DFT results

Within revPBE+D3(BJ), an isolated sheet of Al₂BN₃ is found to have an electron affinity of 1.94 eV. tetragonal TaMo₂SbN₂ (P4mm, no. 99) was studied in PET-OMAD-S (machine-learned potential) (remark: doubtful: the cell is unstable against strain in DFT), where its bulk modulus equals 230 GPa. Within GGA-PBEsol, the monoclinic In₃AlGa₂P₃As₃ (010) surface (Cm, no. 8) (18.3 Å thick) is found to have an ionization energy of 4.87 eV. K2CaC2O6 (C2/m) was studied in GGA-PBEsol (remark: doubtful: it relaxed to a cell whose proportions differ from the given one's by over 8%), where its computed widest gap near the Fermi level equals 4.425 eV and its computed gap between filled and empty levels equals 4.425 eV. the rhombohedral ordered PbS₀.₆Se₀.₄ (112̄0) surface (R3̄m, no. 166) (4.2 Å thick) was studied in DFT-LDA, where its ionization energy equals 4.99 eV. rhombohedral K₂Sn₂O₃ was studied in DFT-LDA, where its volume equals 20.0 Å³/atom. Experiment gives it a volume of 21.28 Å³/atom (diffraction). Within HSE06@PBE, an isolated sheet of rhombohedral MoS₂ (2-layer) is found to have a computed smallest direct gap of 2.218 eV. Ni substituting for Ir in Mo3Ir (Pm-3n) (1 in 8) was studied in SevenNet-l3i5 (machine-learned potential), where its substitution energy equals 0.48 eV. Within rev-vdW-DF2, the (001) surface of orthorhombic PtSi (Pnma) (5.9 Å film) is found to have a density of states within about 0.2 eV of the Fermi level of 0.532 states/eV per atom. Within GGA-PBEsol, a S dopant on a Cl site (site 2 of 2) in tetragonal Ca₆As₂Cl₃Br₃ (P4̄m2, no. 115) (on 1 of 6 sublattice sites) is found to have a substitution energy of 2.09 eV. Within r2SCAN meta-GGA, a Te dopant on a Sb site (site 2 of 6) in monoclinic In₂GaSb₃ (Pm, no. 6) (on 1 of 12 sublattice sites) is found to have a computed gap between filled and empty levels of 0.000 eV. Within PW91, the orthorhombic PtPd₅Si₃ (010) surface (Amm2, no. 38) (22.4 Å thick) (remark: doubtful: the k-mesh, or the interpolation on it, may be too coarse) is found to have a density of states within about 0.2 eV of the Fermi level of 0.218 states/eV per atom.